When Bi3CuZr5 (space group #193) is calculated with r2SCAN meta-GGA, the volume is 21.9 Å³ per atom. When it is measured, the volume is 22.81 Å³/atom (293 K, diffraction).

When GaInZnTe4 (space group #82) is calculated with r2SCAN+rVV10, the volume is 31.8 Å³ per atom.

When Er2SbCl2 (space group #164) is calculated with r2SCAN+D4, the volume is 27.2 Å³ per atom.

When Cu2CsSe3 (space group #12) is calculated with r2SCAN+rVV10, the volume is 27.2 Å³ per atom.

We ran HSE06 hybrid DFT on Ca4SrO5 (space group #12) and found that its volume is 14.5 Å³ per atom.

We ran r2SCAN meta-GGA on BiTi3Te (space group #129) and found that its volume is 23.3 Å³ per atom.

We ran r2SCAN meta-GGA on IrHf6N4 (space group #63) and found that its volume is 13.7 Å³ per atom.

We ran r2SCAN meta-GGA on TiMg16Sr7O24 (space group #42) and found that its volume is 12.0 Å³ per atom.

We ran r2SCAN+rVV10 on SnCdCs2O4 (space group #82) and found that its volume is 20.6 Å³ per atom.

We ran r2SCAN+rVV10 on RhGa15Ge4Sb8Te4 (space group Cm) and found that its volume is 27.0 Å³ per atom.

When Cu7Ge (space group #11) is calculated with r2SCAN meta-GGA, the volume is 11.9 Å³ per atom.

We ran r2SCAN meta-GGA on HfCdN2 (space group #156) and found that its volume is 13.6 Å³ per atom.